FeB-type manganese monoboride, at 1.5 GPa / PET-OMat-S (machine-learned potential) / atomic volume: 8 Å3/atom; vs measured: MnB (Pnma) at ambient pressure: volume 8.58 Å³/atom (diffraction)
Ge3Si3N8 [#6], +3% biaxial strain in the (100) plane, other dimensions held / GGA-PBE / mean nearest-neighbour distance: 1.810 Å / shortest Ge–neighbor distance in the first coordination shell: 1.867 Å / maximum distance from Ge to its first-shell neighbors: 1.915 Å
AlB2-type YB2 [P6/mmm], -0.75% uniaxial strain along [1-100] / GGA-PBE / electronic DOS in a window of about ±0.2 eV centered on the Fermi energy: 0.319 states/eV per atom / mean magnitude of the group velocity on the Fermi surface: 6.125 10⁵ m/s
TiMoRh3Co3 [#115] / MACE-MPA-0 (machine-learned potential) / atomic volume: 13 Å3/atom
ScMnCo [#74] / optB88-vdW (remark: not the ground state) / magnetic moment: 0.4 μ_B/atom
MgCoTi2O6 [#146] / RPBE / magnetic moment: 0.3 μ_B/atom
ZrCo6Ge3Si3 [#187], at 3 GPa / GGA-PBEsol / electronic DOS in a window of about ±0.4 eV centered on the Fermi energy: 0.656 states/eV per atom
zinc oxide [#123], +2.4% biaxial strain in the (001) plane / LDA (remark: doubtful) / average in-plane stress (tensile positive): 12.73 GPa
B2Te5 [I4/m] / GGA-PBEsol / elastic stiffness constant C13: 10.24 GPa / elastic stiffness constant C33: 116.7 GPa / elastic stiffness constant C44: 20.87 GPa / Poisson's ratio νH in the Hill approximation: 0.151 / vL (polycrystal): 3.154 km s⁻¹ / shear sound speed (polycrystalline): 2.022 km s⁻¹
TiSiC2 [P63mc] / GGA-PBE (remark: doubtful) / mean electronic dielectric constant ε∞: 12.76 / directionally averaged long-wavelength refractive index: 3.573
NbPtS4 [#10] / r²SCAN / computed band gap: 0.0 eV
SnGeO2 [P4mm] / GGA-PBE (remark: doubtful: it includes the strain energy of another functional's geometry) / ΔHf: -1.1 eV/atom